BEEF-vdW predicts that monoclinic BaSeP2O8 [C2/m, monoclinic] (-3% (001) biaxial strain) has a strain-induced change in total energy of 12.39 meV atom⁻¹ and a ⟨σ∥⟩ (tension positive) of -4.414 GPa.

MACE-MPA-0 (machine-learned potential) gives orthorhombic PtPd4Ag3Au [Imm2, orthorhombic] a mean atomic volume of 16.5 Å^3/atom.

r2SCAN+rVV10 predicts that rhombohedral SnPbAs2 [R3m, rhombohedral] has a computed band gap Eg of 0.00 eV.

PBEsol gives trigonal Sr3Au2Zn2As4 [P-3m1, trigonal] a D(E) averaged from about 0.4 eV below to about 0.4 eV above EF of 0.107 states/eV per atom.

r2SCAN+SOC predicts that Hf3B2N [P-3m1] (+2.4% uniaxial strain along [0001], other dimensions held) has a D(E) averaged from about 0.2 eV below to about 0.2 eV above EF of 0.312 states/eV per atom.

In the lab, UO3 (P21) shows a band gap of 2.17 eV (experimental value quoted from Idriss). PBEsol predicts that hexagonal uranyl oxide [P6/mmm, hexagonal] has a computed minimum direct energy gap of 0.473 eV.

MACE-MPA-0 (machine-learned potential) gives RhCo2Ir2Al5 [P4/mmm] a shear modulus (VRH average) of 113.9 GPa, an isotropic Young's modulus in the Voigt–Reuss–Hill (VRH) scheme of 291.6 GPa, an elastic stiffness c11 of 358.1 GPa, an elastic stiffness c12 of 148.8 GPa, an elastic stiffness c13 of 158.7 GPa and an elastic stiffness c33 of 335.6 GPa.

LDA gives tetragonal NpNi2Ge2 [P4/mmm, tetragonal] (uniaxial [001] strain of +1.5%) a computed band gap Eg of 0.00 eV.

SevenNet-l3i5 (machine-learned potential) predicts that orthorhombic aluminum orthoniobate [P21212, orthorhombic] has a mean atomic volume of 10.6 Å^3/atom.

HSE12s gives orthorhombic C2N2S3 [Pnma, orthorhombic] (pressure: 4 GPa) a computed minimum direct energy gap of 3.679 eV and a hole eff. mass (directional harmonic avg.) of 1.818 mₑ.

PET-MAD-S 1.6+D3(BJ) (machine-learned potential) predicts that trigonal TiSn3SSe7 [P3m1, trigonal] (-0.75% (0001) biaxial strain) has a mean atomic volume of 24.5 Å^3/atom.

PBEsol gives trigonal BaSnV2O8 [P-3m1, trigonal] a mean atomic volume of 16.2 Å^3/atom.

As measured, VPd3 (I4/mmm) has a volume of 14.34 Å³/atom (diffraction). LDA predicts that VPd3 [P63/mmc] (remark: doubtful) has a mean atomic volume of 13.7 Å^3/atom.

HSE06+D3(BJ) gives triclinic C8H7BrO2 [P-1, triclinic] (-2% (001) biaxial strain) a computed band gap Eg of 3.28 eV.

HISS predicts that LaRuSi2 [Cmcm] (on the lattice of LaFeSi2) has a D(E) averaged from about 0.2 eV below to about 0.2 eV above EF of 0.348 states/eV per atom.

r2SCAN predicts that cubic CrMn2Pt [Fm-3m, cubic] (remark: doubtful: the run may have ended in a false, metastable or unconverged electronic or spin state) has a formation energy of -0.11 eV per atom.

r2SCAN gives orthorhombic Ir2Rh4Al3Sn3 [Pmmm, orthorhombic] a mean atomic volume of 15.2 Å^3/atom.

PBEsol gives cubic BaSiCl6 [Fm-3m, cubic] a lowest optical phonon frequency at Γ (imaginary shown as negative) of -42.16 cm^-1, an average electronic part of the relative permittivity of 2.642, a directionally averaged long-wavelength refractive index of 1.625 and a Δn (ne − no) of 0.000.

PBEsol predicts that trigonal Sc2TiN3 [P-3m1, trigonal] (lattice fixed to that of Sc2HfN3) has a D(E) averaged from about 0.2 eV below to about 0.2 eV above EF of 0.250 states/eV per atom.

Measurements on IrGa (Pm-3m) find a volume of 13.55 Å³/atom (diffraction). PET-MAD-S 1.6 (machine-learned potential) predicts that IrGa [P63/mmc] has a mean atomic volume of 15.9 Å^3/atom.

r2SCAN+D3(BJ) predicts that C4H5BrClN3 [P-1] (+4.5% biaxial strain in the (001) plane, other dimensions held) has a computed band gap Eg of 2.78 eV.

HSE06+D3 gives rhombohedral SbN9 [R-3, rhombohedral] (pressure: 0.5 GPa) a relative volume variation of -3.535 %.

MACE-MPA-0 (machine-learned potential) predicts that tetragonal Sc2Pt9Ga [P4/mmm, tetragonal] has an elastic stiffness c44 of 97.98 GPa, a Poisson's ratio (Hill) of 0.330, a polycrystalline longitudinal sound velocity of 4.244 km s⁻¹, a transverse elastic wave velocity in the polycrystal of 2.137 km s⁻¹ and a θD from elastic constants of 283.5 K.

HSEsol gives trigonal ordered Ba0.5Sr0.5HgSb [P-3m1, trigonal] a computed band gap Eg of 0.00 eV.